{"formula": "monoclinic TlGaSe2", "sg": "C2/c", "xc": "PBEsol", "lattice parameter a [Å]": 10.746, "unit-cell edge length b [Å]": 10.730, "c [Å]": 15.526, "interaxial angle β [degrees]": 100.42, "measured": "a = 10.772, b = 10.771, c = 15.636 Å (monoclinic layered, literature crystal structure, on the paper's own axes)"}
{"formula": "B1 NaF", "case": "at the r2SCAN geometry", "xc": "G0W0 from HSE06", "calculated direct band gap [eV]": 12.37, "measured": "band gap 11.6 eV (NaCl structure)"}
{"formula": "NaCl-type KI", "xc": "BEEF-vdW", "lattice parameter a [Å]": 7.243, "measured": "a = 7.05 Å (298 K)"}
{"formula": "Cu3Au-type PdCu3", "xc": "r2SCAN+D4", "lattice parameter a [Å]": 3.658, "measured": "a = 3.65 Å (L1_2)"}
{"formula": "K2Mo3O10 (potassium molybdenum oxide)", "sg": "C2/c", "xc": "revPBE+D3", "remark": "of the electrons alone, at long wavelengths", "refractive index": 1.79, "linear birefringence": 0.105}
{"formula": "zinc-blende GaSb", "sg": "F-43m", "xc": "vdW-DF2", "long-wavelength transverse optical (TO) phonon frequency [1/cm]": 182, "measured": "zone-centre TO phonon 224 cm⁻¹ (sphalerite, 298 K)"}
{"formula": "zircon-type ScPO4", "sg": "I4_1/amd", "xc": "rVV10", "remark": "without LO-TO splitting", "highest optical phonon frequency at Γ [1/cm]": 1013}
{"formula": "erlichmanite (OsS2)", "xc": "PBE0", "volume [Å^3/atom]": 14.7, "measured": "volume 14.79 Å³/atom (diffraction)"}
{"formula": "rock-salt YbSe", "sg": "Fm-3m", "xc": "PBEsol", "volume [Å^3/atom]": 23.5, "measured": "volume 22.67 Å³/atom (diffraction)"}
{"formula": "fct FePt", "xc": "revPBE", "magnetic moment per atom [μ_B/atom]": 1.68, "measured": "net moment 1.7 μB/atom"}
{"formula": "tetragonal Na3PS4", "sg": "P-421c", "xc": "vdW-DF2", "remark": "without LO-TO splitting", "highest optical phonon frequency at Γ [1/cm]": 499, "measured": "highest zone-centre phonon 570 cm⁻¹ (powder, 100 K, Raman)"}
{"formula": "Bi1 P1 S4", "sg": "Ibca", "case": "geometry: r2SCAN-rVV10", "xc": "an optimally tuned hybrid with spin-orbit coupling", "calculated direct band gap [eV]": 2.09}